Calculated properties

ordered AlP$_{0.2}$As$_{0.2}$Sb$_{0.6}$ (0 1 0) surface in Imm2, orthorhombic, t$_{film}$ = 4.2 Å / LDA / electron affinity (EA): 3.98 eV
BaSnCuSe$_3$, film, in (001) orientation,, thickness t ≈ 9 Å (ordered-cell indices), Te substitution at the outermost Se sites / LDA / D(E) averaged from about 0.2 eV below to about 0.2 eV above E$_F$: 0.314 states/eV per atom
NiAs-type CoSb (11$\bar{2}$0) surface in P6$_3$/mmc, hexagonal, t$_{film}$ = 9.6 Å / r2SCAN / electron work function: 4.83 eV
CaLaPt4 in F-43m, neutral Pt vacancy, 24-atom cell / r2SCAN / mean outward NN displacement Δr around the defect: -0.023 Å / maximum atomic displacement in the host lattice: 0.054 Å
SrMg$_2$Ag$_4$, film, in (100) orientation,, thickness t ≈ 11 Å (ordered-cell indices), Zn substitution at the outermost Ag sites / vdW-DF2 / electron work function: 4.21 eV
RuScSr2O6 in C2/m, #12 / PBEsol (remark: not the ground state; doubtful: the moment doesn't fit the electron count, so bands are partly filled on this k-mesh) / D(E) averaged from about 0.4 eV below to about 0.4 eV above E$_F$: 0.260 states/eV per atom / spin polarisation in the vicinity of the Fermi level: 33.77 % / maximum local spin moment: 1.531 μB; vs observed: RuScSr2O6 (P21/c): ordered moment 1.97 μB (for Ru, 3 K, neutron powder diffraction)
Sr$_5$Pd$_2$Ag in Fmmm, orthorhombic, neutral Sr monovacancy (3-fold site), pure-element reservoirs, 32-atom supercell / PET-MAD-S 1.6 (machine-learned potential) / defect formation energy: 1.33 eV
ZrZnInAl in Pmmm, orthorhombic, Pb on the In site, 1 of 8 replaced / BEEF-vdW / D(E) averaged from about 0.4 eV below to about 0.4 eV above E$_F$: 0.299 states/eV per atom
KTlTe$_2$ in I4/mcm, tetragonal / r2SCAN / heat of formation: -0.67 eV atom⁻¹
Sr$_2$In$_3$Bi$_2$ (1 1 0) surface in C2/m, monoclinic, t$_{film}$ = 4.7 Å / r2SCAN / electron work function: 3.16 eV
LaCoBC (0 0 1) surface in P4/nmm, tetragonal, t$_{film}$ = 7.7 Å / PET-OMat-S (machine-learned potential) / surface energy: 0.70 J m-2
Ga4Ta3NbO16 in C2 / r2SCAN / mixing enthalpy with respect to P2/c GaTaO$_4$ and P2/c GaNbO$_4$: -0.151 meV/atom
Si3CGe2 in Cm, neutral Si vacancy (site 3 of 3), 36-atom cell / PBEsol / D(E) averaged from about 0.4 eV below to about 0.4 eV above E$_F$: 0.179 states/eV per atom
Fe$_4$Co (0001) surface in P$\bar{3}$m1, trigonal, t$_{film}$ = 19.2 Å / r2SCAN / calculated E$_{gap}$: 0.00 eV
MnAuAg (1 1 0) surface in I4mm, tetragonal, t$_{film}$ = 11.8 Å / LDA / calculated E$_{gap}$: 0.00 eV
NbPd (1 0 1) surface in P4/mmm, tetragonal, t$_{film}$ = 9.2 Å / SCAN+rVV10 / electron work function: 4.75 eV